{"formula": "tetragonal NbTiCSi", "sg": "P4/mmm", "xc": "DFT-PBE", "DOS within ~0.2 eV of EF [states/eV per atom]": 0.450, "⟨vF⟩ [10⁵ m/s]": 4.839}
{"formula": "ZrZn3", "sg": "Pm-3m", "xc": "WC", "DOS within ~0.2 eV of EF [states/eV per atom]": 0.648, "⟨vF⟩ [10⁵ m/s]": 4.332, "arithmetic mean of the Voigt and Reuss shear moduli [GPa]": 51.91, "E_VRH [GPa]": 134.8, "elastic tensor component C11 [GPa]": 148.5, "elastic tensor component C12 [GPa]": 92.91}
{"formula": "trigonal TaAsI", "sg": "P3m1", "xc": "DFT-r2SCAN", "DOS within ~0.2 eV of EF [states/eV per atom]": 0.653, "⟨vF⟩ [10⁵ m/s]": 4.218}
{"formula": "orthorhombic ZrMoPBr", "sg": "Pmm2", "case": "constrained to the ZrMoPI lattice", "xc": "PBE+D3(BJ)", "DOS within ~0.2 eV of EF [states/eV per atom]": 0.370, "⟨vF⟩ [10⁵ m/s]": 4.044}
{"formula": "moncheite (platinum ditelluride)", "case": "+3% axial strain in the [0001] direction", "xc": "DFT (LDA)", "DOS within ~0.2 eV of EF [states/eV per atom]": 0.429, "⟨vF⟩ [10⁵ m/s]": 5.393}
{"formula": "monoclinic IrCu₂Al₆", "sg": "P2/m", "case": "at p = 8 GPa", "xc": "DFT-PBEsol", "DOS within ~0.2 eV of EF [states/eV per atom]": 0.310}
{"formula": "orthorhombic AlMoPt₂", "sg": "Pmm2", "xc": "DFT-PBEsol", "DOS within ~0.2 eV of EF [states/eV per atom]": 0.556, "⟨vF⟩ [10⁵ m/s]": 3.623}
{"formula": "orthorhombic CoPdSbAs", "sg": "Pmm2", "case": "+1.2% (001) biaxial strain", "xc": "LAK", "remark": "doubtful: the k-mesh, or the interpolation on it, may be too coarse", "DOS within ~0.2 eV of EF [states/eV per atom]": 0.544}
{"formula": "monoclinic TaW₆", "sg": "C2/m", "xc": "DFT-PBEsol", "remark": "doubtful: the k-mesh, or the interpolation on it, may be too coarse", "DOS within ~0.2 eV of EF [states/eV per atom]": 0.393}
{"formula": "palladium(II) bromide", "case": "2D sheet, constrained to the NiBr₂ lattice", "xc": "rSCAN", "DOS within ~0.2 eV of EF [states/eV per atom]": 1.685}
{"formula": "rhombohedral HfTi₃NbN₅", "sg": "R3m", "case": "-1% (0001) biaxial strain", "xc": "DFT (LDA)", "DOS within ~0.2 eV of EF [states/eV per atom]": 0.386}
{"formula": "CdHgSe2", "sg": "P4/mmm", "xc": "LDA (VWN)", "DOS within ~0.2 eV of EF [states/eV per atom]": 0.369, "⟨vF⟩ [10⁵ m/s]": 5.896}
{"formula": "trigonal titanium disulfide", "sg": "P3̄m1", "case": "-2.4% (0001) biaxial strain", "xc": "GFN1-xTB (tight binding)", "remark": "doubtful: it relaxed to a cell whose proportions differ from the given one's by over 8%", "DOS within ~0.2 eV of EF [states/eV per atom]": 0.283, "⟨vF⟩ [10⁵ m/s]": 1.076, "strain energy [meV atom⁻¹]": 7.714, "average in-plane stress (σxx + σyy)/2 (tensile > 0) [GPa]": -3.287}
{"formula": "beta′-ZnAg", "experiment": "C11 = 101.9 GPa (ultrasonic pulse-echo data of Matsuo 1980), C44 = 54.8 GPa (ultrasonic pulse-echo data of Matsuo 1980)", "xc": "DFT-PBEsol", "DOS within ~0.2 eV of EF [states/eV per atom]": 0.240, "arithmetic mean of the Voigt and Reuss shear moduli [GPa]": 27.95, "E_VRH [GPa]": 77.60, "elastic tensor component C11 [GPa]": 123.7, "elastic tensor component C12 [GPa]": 111.8, "elastic tensor component C44 [GPa]": 67.39}
{"formula": "orthorhombic HfTaV₂Si₄", "sg": "Pmmm", "case": "constrained to the HfTaTi₂Si₄ lattice", "xc": "DFT-PBEsol", "remark": "doubtful: the average over energy may be far from the value at the Fermi level itself, and can even change the other way", "DOS within ~0.2 eV of EF [states/eV per atom]": 0.658}
{"formula": "trigonal PbSiCSn", "sg": "P3m1", "case": "constrained to the GeSiCSn lattice", "xc": "DFT-PBE", "DOS within ~0.2 eV of EF [states/eV per atom]": 0.323}
{"formula": "orthorhombic Ti₂VC₃", "sg": "Immm", "case": "-0.5% (100) biaxial strain", "xc": "DFT-PBEsol", "DOS within ~0.2 eV of EF [states/eV per atom]": 0.330, "strain energy [meV atom⁻¹]": 1.000, "average in-plane stress (σxx + σyy)/2 (tensile > 0) [GPa]": -3.184}
{"formula": "tetragonal CrFeZn₂", "sg": "P4/mmm", "xc": "DFT-r2SCAN", "remark": "not the ground state", "DOS within ~0.2 eV of EF [states/eV per atom]": 0.423, "⟨vF⟩ [10⁵ m/s]": 4.398, "DOS spin polarization near EF [%]": -41.71, "highest spin magnetic moment among all atomic sites [Bohr magnetons]": 3.200}
{"formula": "trigonal Fe₅Co", "sg": "P3̄m1", "case": "-0.8% (0001) biaxial strain", "xc": "DFT-r2SCAN", "DOS within ~0.2 eV of EF [states/eV per atom]": 0.776, "DOS spin polarization near EF [%]": -67.11, "highest spin magnetic moment among all atomic sites [Bohr magnetons]": 2.725}
{"formula": "tetragonal BaSrRuO₄", "sg": "I4mm", "case": "+2% (001) biaxial strain", "xc": "DFT-PBE", "DOS within ~0.2 eV of EF [states/eV per atom]": 0.691, "strain energy [meV atom⁻¹]": 9.392, "average in-plane stress (σxx + σyy)/2 (tensile > 0) [GPa]": 4.650}
{"formula": "trigonal Co₃PdMn₂", "sg": "P3m1", "case": "shear strain of +6.75% between the [0001] and [112̄0] directions", "xc": "DFT-PBEsol", "DOS within ~0.2 eV of EF [states/eV per atom]": 1.276, "DOS spin polarization near EF [%]": -34.24, "highest spin magnetic moment among all atomic sites [Bohr magnetons]": 1.717, "strain energy [meV atom⁻¹]": 14.33, "shearing stress [GPa]": 5.910}
{"formula": "CdGeNBi", "sg": "P3m1", "case": "at 2 GPa", "xc": "DFT-r2SCAN", "DOS within ~0.2 eV of EF [states/eV per atom]": 0.138}
{"formula": "CuZnS2", "sg": "P3m1", "xc": "WC", "DOS within ~0.2 eV of EF [states/eV per atom]": 0.458, "⟨vF⟩ [10⁵ m/s]": 4.024}
{"formula": "cubic WNb", "sg": "Pm3̄m", "case": "constrained to the WMo lattice", "xc": "DFT-PBEsol", "DOS within ~0.2 eV of EF [states/eV per atom]": 0.495, "⟨vF⟩ [10⁵ m/s]": 9.499, "direction-averaged Drude plasma frequency [eV]": 8.937, "⟨ρλ⟩ (orientational average) [10⁻¹⁶ Ω m²]": 6.214}
{"formula": "orthorhombic NiGe", "sg": "Pnma", "case": "+1.6% biaxial strain in the (001) plane", "xc": "AM05", "DOS within ~0.2 eV of EF [states/eV per atom]": 0.287}
{"formula": "hexagonal Ir₂Si", "sg": "P6₃/mmc", "case": "at p = 20 GPa", "xc": "WC", "DOS within ~0.2 eV of EF [states/eV per atom]": 0.449}
{"formula": "monoclinic Sb₄As₃I₃", "sg": "Cm", "case": "uniaxial ε_[001] = +4.5%, ε⊥ = 0", "xc": "PBE+D3(BJ)", "DOS within ~0.2 eV of EF [states/eV per atom]": 0.163, "strain energy [meV atom⁻¹]": 11.05, "uniaxial stress (tension positive) [GPa]": 2.533}
{"formula": "TaSnS₄", "case": "2D sheet", "xc": "DFT-r2SCAN", "DOS within ~0.2 eV of EF [states/eV per atom]": 0.404}
{"formula": "monoclinic Fe₃NiP₄", "sg": "Pm", "case": "+3% axial strain in the [100] direction", "xc": "revTPSS", "DOS within ~0.2 eV of EF [states/eV per atom]": 0.424, "strain energy [meV atom⁻¹]": 11.29, "uniaxial stress (tension positive) [GPa]": 10.44}
{"formula": "trigonal AgIn", "sg": "P3m1", "case": "uniaxial ε_[0001] = +1.6%, ε⊥ = 0", "xc": "SCAN", "remark": "doubtful", "DOS within ~0.2 eV of EF [states/eV per atom]": 0.311}
{"formula": "monoclinic CoNiGeSi", "sg": "Pm", "case": "-2.4% axial strain in the [100] direction", "xc": "DFT-PBE", "DOS within ~0.2 eV of EF [states/eV per atom]": 0.316, "strain energy [meV atom⁻¹]": 2.042, "uniaxial stress (tension positive) [GPa]": -2.329}
{"formula": "monoclinic Ga₂NAs", "sg": "C2/m", "xc": "revPBE", "DOS within ~0.2 eV of EF [states/eV per atom]": 0.107}